## IF5 in No. 36, +2% isotropic strain within the (001) plane
HSE06+D3 results
theoretical band gap: 6.56 eV

## Sc4ZrNi5 in No. 123, +4.5% shear, axes [001] and [100]
MS-B86bl results
theoretical band gap: 0.00 eV

## Hf2RuIr in No. 225
GW (G₀W₀@PBE) results
theoretical band gap: 0.00 eV

## Cd5OTe4 in No. 119, under uniaxial strain of -3.6% in the [001] direction
HSE results
theoretical band gap: 1.34 eV

## ScGaN2 in No. 164, at the lattice parameters of InGaN2
HSE results
theoretical band gap: 1.52 eV

## Ba3BiO in No. 221, (111)-plane biaxial strain: +2%, cell clamped out of plane
MN12-SX results
theoretical band gap: 0.00 eV

## CI3F in No. 62
HSE06+D3(BJ) results
theoretical band gap: 2.83 eV

## A15 Mo3Pt in No. 223, pressure: 20 GPa
mBEEF results
theoretical band gap: 0.00 eV
experimental value: Mo3Pt (A15, Pm-3n) at ambient pressure: band gap = 0 eV (a metal, no gap)

## cubic CaSiO3 perovskite in No. 221
N12 results
theoretical band gap: 4.48 eV

## GaAl4BAs6 in No. 156
HSE results
theoretical band gap: 0.90 eV

## CS2 in No. 64
r2SCAN+D3(BJ) results
theoretical band gap: 3.24 eV

## Ta6CrMo5 in No. 71, -1.5% isotropic strain within the (010) plane
HSE results
theoretical band gap: 0.00 eV

## BaCaAg2Te2F2 in No. 99
evGW0@r2SCAN results
theoretical band gap: 2.54 eV

## Heusler MnCo2Ge, -1.5% isotropic strain within the (001) plane
LDA results
theoretical band gap: 0.00 eV
experimental value: unstrained MnCo2Ge (L21 Heusler, Fm-3m): band gap = 0 eV (metallic, no gap)

## HfSnS4 in No. 10
optB88-vdW results
theoretical band gap: 0.00 eV

## C26H8Br2F14N2O4 in No. 2
HSE06+D3 results
theoretical band gap: 2.55 eV

## Al2Ga2Se3Te3 in No. 10
r2SCAN+D4 results
theoretical band gap: 0.00 eV

## WAl5 in No. 155, -2% isotropic strain within the (10-10) plane
HSE results
theoretical band gap: 0.00 eV

## NbNi3Te4 in No. 215
LDA+SOC results
theoretical band gap: 0.00 eV

## Sn3Si13 in No. 160
HSE results
theoretical band gap: 0.52 eV

## Al3GaBP5 in No. 8, under uniaxial strain of +2% in the [001] direction
HSE results
theoretical band gap: 1.80 eV

## Sr2ZrHfO6 in No. 12
HSE results
theoretical band gap: 5.38 eV

## WTe2 in No. 64
SOGGA11 results
theoretical band gap: 0.00 eV
experimental value: WTe2 (1T' monolayer, Pmn21): band gap = 0.06 eV (monolayer, film, doped, ARPES)

## tetragonal CHN, pressure: 4 GPa
r2SCAN+D4 results
theoretical band gap: 6.17 eV

## beta-PbO2 in P42/mnm
TPSS results
theoretical band gap: 0.00 eV
experimental value: optical gap = 1.7 eV (β)

## Zr2N2Te in No. 71, +3% isotropic strain within the (001) plane
HSE results
theoretical band gap: 0.83 eV

## SnSi4Ge4C in No. 8, (100)-plane biaxial strain: +2.25%, cell clamped out of plane
GGA-PBEsol results
theoretical band gap: 0.00 eV

## HfSnPt2S8 in No. 10
HSE06+D3(BJ) results
theoretical band gap: 1.57 eV

## WS2 in No. 187
HSE06+D3 results
theoretical band gap: 1.78 eV
experimental value: WS2 (P-6m2): optical gap = 2.01 eV (film, 1 layer, A exciton absorption peak)

## Y2Cu2S5 in No. 84
HSE results
theoretical band gap: 0.00 eV

## Sr2CuF6 in No. 64, under uniaxial strain of -0.5% in the [100] direction
HSE results
theoretical band gap: 5.51 eV

## C4H5F3O3 in No. 2
HSE06+D3 results
theoretical band gap: 6.88 eV